First-principles data

| Formula | Functional | Volume per atom [Å³ per atom] | lab value |
|---|---|---|---|
| quartz-type gallium orthophosphate | r2SCAN+rVV10 | 12 | volume = 12.74 Å³/atom (293 K, diffraction) |